| compound | space group | lab value | functional | result |
|---|---|---|---|---|
| RhIn2 | P4/mmm | - | HSE06 | density of electronic states g(E) within roughly 0.4 eV on either side of the Fermi level 0.381 states/eV per atom |
| Sr2Al2Sn3 | C2/m | - | PBEsol | average volume per atom 26.9 Å³ per atom |
| galena (PbS) | - | shear modulus = 32.6 GPa (galena, 293 K), Young's modulus = 84 GPa (cubic, polycrystal, 293 K), C11 = 127 GPa (rock salt, 300 K), C12 = 29.8 GPa (galena, single crystal, 298 K), C44 = 24.8 GPa (galena, single crystal, 298 K), Poisson's ratio = 0.276 (isotropic average of measured elastic constants) | PET-MAD-S 1.6 (machine-learned potential) | polycrystalline shear modulus in the Voigt-Reuss-Hill approximation 27.54 GPa; Young's modulus E in the Hill approximation 71.11 GPa; elastic stiffness c11 130.8 GPa; elastic stiffness c12 19.63 GPa; elastic stiffness c44 16.49 GPa; ν_VRH 0.291 |
| Ga4Se3STe2 | Cm | - | PBEsol | average electron effective mass 0.33 m_0 |